[DFT (PBEsol)] Zr3Ni4Ge2Si2 (Immm), biaxially strained by +3% in the (010) plane, cell otherwise fixed: theoretical band gap = 0.00 eV
[HSE06 hybrid DFT] Ge6Se5Te (C2/m): theoretical band gap = 0.40 eV
[PBEsol+DMFT] Co2In2Cu (R3m): theoretical band gap = 0.00 eV
[DFT (PBEsol)] Mg4Sn3GeAs8 (P1), -1% uniaxial deformation along [001]: theoretical band gap = 0.63 eV
[r2SCANh] NiTeMoO6 (P2_12_12) (remark: not the ground state): theoretical band gap = 3.59 eV
[HSE06 hybrid DFT] BaAg2GeS3Se (P2_1): theoretical band gap = 1.59 eV
[DFT (PBEsol)] Sn3CdS4 (Pm-3m), -0.8% equibiaxial strain in (001): theoretical band gap = 0.00 eV
[DFT (PBEsol)] RbAlP (C2/m): theoretical band gap = 0.65 eV
[TASK] D019 Ti3Sn, +2% equibiaxial strain in (0001): theoretical band gap = 0.00 eV
[HSE03] Zr2TiSe3Te3 (P3m1), pressure: 3 GPa: theoretical band gap = 0.00 eV
[HSE06 hybrid DFT] Sc2MnCdC (P4/mmm) (remark: not the ground state; doubtful): theoretical band gap = 0.00 eV
[DFT (PBEsol)] CsNaI2O6 (Pm): theoretical band gap = 2.45 eV
[DFT-LDA] HfZr3Co4Pt4In4 (P-43m), up-up-down-down antiferromagnetic order: theoretical band gap = 0.00 eV
[HSE06 hybrid DFT] Zr2TiMo9 (Immm): theoretical band gap = 0.00 eV
[HSE06 hybrid DFT] MgHg4STe4 (I-4m2): theoretical band gap = 0.57 eV
[HSE06 hybrid DFT] Pb2Mg6Se4Te3S (Fmm2): theoretical band gap = 1.88 eV
[GW (G0W0 from PBE)] MgTe (F-43m), +1% biaxial strain in the (110) plane: theoretical band gap = 3.58 eV [measured: unstrained MgTe (F-43m): band gap = 3.5 eV (quoted in the Experimental column of Table 1)]
[DFT-LDA] xenon (Xe) (P6_3/mmc), -3.6% equibiaxial strain in (0001): theoretical band gap = 5.78 eV [measured: unstrained Xe (fcc, Fm-3m): band gap = 9.3 eV]
[DFT-LDA] TcPdO4 (P21/c), +3% biaxial strain in the (001) plane: theoretical band gap = 0.00 eV
[HSE06 hybrid DFT] YLuZr6Cu4 (I4mm): theoretical band gap = 0.00 eV
[HSE12s] TaRuFeIn (F-43m): theoretical band gap = 1.37 eV
[DFT-LDA] Sc2ZrTaN4 (P2/m), +2.25% uniaxial strain along [001]: theoretical band gap = 0.00 eV
[v2-sregTM] CuAuSn (I4/mmm), +3% equibiaxial strain in (001): theoretical band gap = 0.00 eV
[HSE06+D3] C10H9N3 (P-1), pressure: 0.5 GPa: theoretical band gap = 3.53 eV